Calculated properties

We ran DFT-PBEsol on tetragonal thallium monosulfide in I4/mcm, #140 and found that its cell volume per atom is 25.3 Å³/atom. In experiments on TlS (I4/mcm), the volume is 25.76 Å³/atom (diffraction).

We ran r²SCAN+D4 on strontium magnesium tetrafluoride in P21, #4 and found that its cell volume per atom is 13.1 Å³/atom. As measured, it has a volume of 13.31 Å³/atom (298 K, diffraction).

When L21 SnVFe2 is calculated with vdW-DF2, the cell volume per atom is 14.6 Å³/atom. In the lab, it shows a volume of 13.23 Å³/atom (diffraction).

We ran vdW-DF-cx on cadmium tin diphosphide chalcopyrite and found that its cell volume per atom is 25.2 Å³/atom.

We ran revPBE+D3 on fluorite-type lutetium dihydride and found that its cell volume per atom is 10.1 Å³/atom. In experiments on it, the volume is 10.62 Å³/atom (diffraction).

When K2Mn(SO4)2·2H2O in P-1, #2 is calculated with MS2, the cell volume per atom is 12.0 Å³/atom. Measurements on K2Mn(SO4)2·2H2O (P-1) find a volume of 11.94 Å³/atom (diffraction).

When SnZrNi2 in Fm-3m, #225 is calculated with PBE+D3, the cell volume per atom is 15.2 Å³/atom. In experiments on it, the volume is 15.45 Å³/atom (diffraction).

When Bi2PbS4 in Pnma, #62 is calculated with optB88-vdW, the cell volume per atom is 25.5 Å³/atom. In experiments on it, the volume is 25.03 Å³/atom (diffraction).

We ran B3LYP on Ba3Ho2P4S16 in Pbcn and found that its cell volume per atom is 27.0 Å³/atom. In the lab, it shows a volume of 24.58 Å³/atom (293 K, diffraction).

When c-trizirconium tetranitride is calculated with r²SCAN+D4, the cell volume per atom is 11.0 Å³/atom. In the lab, Zr3N4 (I-43d) shows a volume of 10.94 Å³/atom (diffraction).

When LiNbO3-type lithium metatantalate is calculated with DFT-PBEsol, the cell volume per atom is 10.5 Å³/atom. When it is measured, the volume is 10.57 Å³/atom (293 K, diffraction).

We ran HSEsol on Au3Hf in Pmmn, #59 and found that its cell volume per atom is 17.5 Å³/atom.

We ran PBEsol, at 300 K with vibrations, on the crystal relaxed again in that on hcp Sc in P63/mmc and found that its cell volume per atom is 23.9 Å³/atom. Experimentally, it has a volume of 24.81 Å³/atom (diffraction).

When calcium zinc oxysulfide in P63mc, #186 is calculated with DFT-PBE, the cell volume per atom is 17.7 Å³/atom.

When YbNaP2S6 in P-1, #2 is calculated with vdW-DF2, the cell volume per atom is 24.5 Å³/atom.

When Na3WO4Cl in P4/nmm is calculated with revTPSS, the cell volume per atom is 17.1 Å³/atom. In experiments on it, the volume is 16.83 Å³/atom (293 K, diffraction).

When HgCs2Se2 in Pbam, #55 is calculated with DFT (r2SCAN), the cell volume per atom is 41.8 Å³/atom. When it is measured, the volume is 39.83 Å³/atom (100 K, diffraction).

We ran B3LYP on δ-yttrium(II) hydride in Fm-3m, #225 and found that its cell volume per atom is 11.9 Å³/atom. In the lab, it shows a volume of 11.71 Å³/atom (diffraction).

We ran r²SCAN+rVV10 on Zn2MoO4(TeO3) in P21 and found that its cell volume per atom is 13.7 Å³/atom. Experimentally, it has a volume of 14.14 Å³/atom (293 K, diffraction).

We ran DFT (r2SCAN) on Cs2SnP2Se6 in P21/c and found that its cell volume per atom is 34.7 Å³/atom. When it is measured, the volume is 32.97 Å³/atom (293 K, diffraction).

When SrGa2S4 in Fddd is calculated with PBE+D3, the cell volume per atom is 23.1 Å³/atom.

When Ag2Mo2O7 in P-1 is calculated with r²SCAN0, the cell volume per atom is 13.3 Å³/atom. Experiment gives it a volume of 13.36 Å³/atom (diffraction).

We ran PBE0 on tungsten tetraboride in P63/mmc, #194 and found that its cell volume per atom is 8.2 Å³/atom.

When Al20Ti2La in Fd-3m, #227 is calculated with RPBE, the cell volume per atom is 17.8 Å³/atom. Experiment gives Al20Ti2La (Fd-3m) a volume of 17.52 Å³/atom (298 K, diffraction).

We ran r²SCAN0 on titanium aluminium carbide 312 in P63/mmc, #194 and found that its cell volume per atom is 12.4 Å³/atom.

We ran r²SCANh on tongbaite (trichromium dicarbide) and found that its cell volume per atom is 9.2 Å³/atom. Measurements on it find a volume of 8.98 Å³/atom (diffraction).

When PbTl4Te3 in I4/mcm, #140 is calculated with B3LYP, the cell volume per atom is 37.0 Å³/atom. As measured, PbTl4Te3 (I4/mcm) has a volume of 31.96 Å³/atom (diffraction).

We ran AM05 on CePO4 in P21/c and found that its cell volume per atom is 12.5 Å³/atom. When it is measured, the volume is 12.37 Å³/atom (diffraction).

We ran r²SCAN+D3 on Ag2Y in I4/mmm, #139 and found that its cell volume per atom is 20.8 Å³/atom.

We ran hybrid DFT (HSE06) on orthoferrite YbFeO3 in Pnma and found that its cell volume per atom is 11.0 Å³/atom. In the lab, it shows a volume of 11.01 Å³/atom (diffraction).

We ran hybrid DFT (HSE06) on chalcopyrite lithium gallium ditelluride and found that its cell volume per atom is 29.9 Å³/atom.

We ran r²SCAN+D4 on zinc-blende gallium monoarsenide in F-43m, #216 and found that its cell volume per atom is 22.5 Å³/atom. Experiment gives GaAs (F-43m) a volume of 22.59 Å³/atom (diffraction).